Crystal, Space group, Case, expt., Functional, Remark, Result
Al3P2As, P3m1, -, -, DFT (LDA), -, transverse speed of sound in a polycrystal 3.950 km/s; elastic Debye temperature 476.0 K
Mo3Rh2Co, "P-6m2, no. 187", -, -, DFT-r2SCAN, -, volume 14.1 Å³/atom
IrCo7, "Fm-3m, no. 225", -, -, PET-OMat-S (machine-learned potential), without LO-TO splitting, top optical phonon 255 cm-1
CaCoCu2O4, "P4/mmm, no. 123", -, -, DFT-r2SCAN, doubtful, shear modulus (Hill average) 37.02 GPa; Young's modulus (Hill average) 99.81 GPa; elastic constant C11 369.8 GPa; elastic constant C12 162.6 GPa; elastic constant C13 21.01 GPa; elastic constant C33 99.16 GPa
GaB3Sb3As, Pmm2, -, -, DFT-HSE06, -, volume 19.1 Å³/atom
KSrRhH6, "F-43m, no. 216", "(110) biaxial strain, ε = +2%", -, r2SCAN+D3(BJ)-ATM, -, static permittivity 8.0
LaBiAl2O6, "Imm2, no. 44", "uniaxially strained by +3% along [100], zero transverse strain", -, DFT-PBEsol, doubtful: this method may have relaxed the cell to another structure than the given one, computed band gap 2.96 eV
SnPb2CGe2, "I-4m2, no. 119", sheared by +5.4% between the [001] and [110] axes, -, MACE-MPA-0 (machine-learned potential), without LO-TO splitting, top optical phonon 351 cm-1
MgTiO3, Cmcm, on the lattice of MgGeO3, "unstrained MgTiO3 (geikielite, R-3): band gap 3.7 eV", DFT-HSE06, -, computed smallest direct gap 3.574 eV
Li2CdSiSe4, "I-4, no. 82", -0.8% strain applied along the [100] axis, -, r2SCAN50, -, computed smallest direct gap 5.918 eV
MgTiN2, "Pmmn, no. 59", -, -, DFT-r2SCAN, doubtful, mean electron mass 0.43 m_e
LaZn, Imma, -, -, DFT-PBEsol, -, electron-phonon coupling constant λ 0.887; electrons' mean free path at 300 K 3.026 nm
CdAl4Sb4Te, "R3m, no. 160", -, -, DFT-r2SCAN, -, lowest optical phonon at the zone centre (negative if imaginary) 29.80 cm⁻¹
ZnCN2 (zinc cyanamide), "I-4m2, no. 119", -, "ZnCN2 (I-42d): volume 13.16 Å³/atom (293 K, diffraction)", PET-OMat-S (machine-learned potential), -, volume 13.5 Å³/atom
Ti4AlC2S, "P-6m2, no. 187", -, -, MACE-MPA-0 (machine-learned potential), -, volume 13.2 Å³/atom
ZnGeN2 (zinc germanium nitride), "R-3m, no. 166", "(10-10) biaxial strain, ε = +2%", "unstrained ZnGeN2 (orthorhombic, Pna21): band gap 3.3 eV (direct)", DFT-HSE06, -, computed smallest direct gap 1.962 eV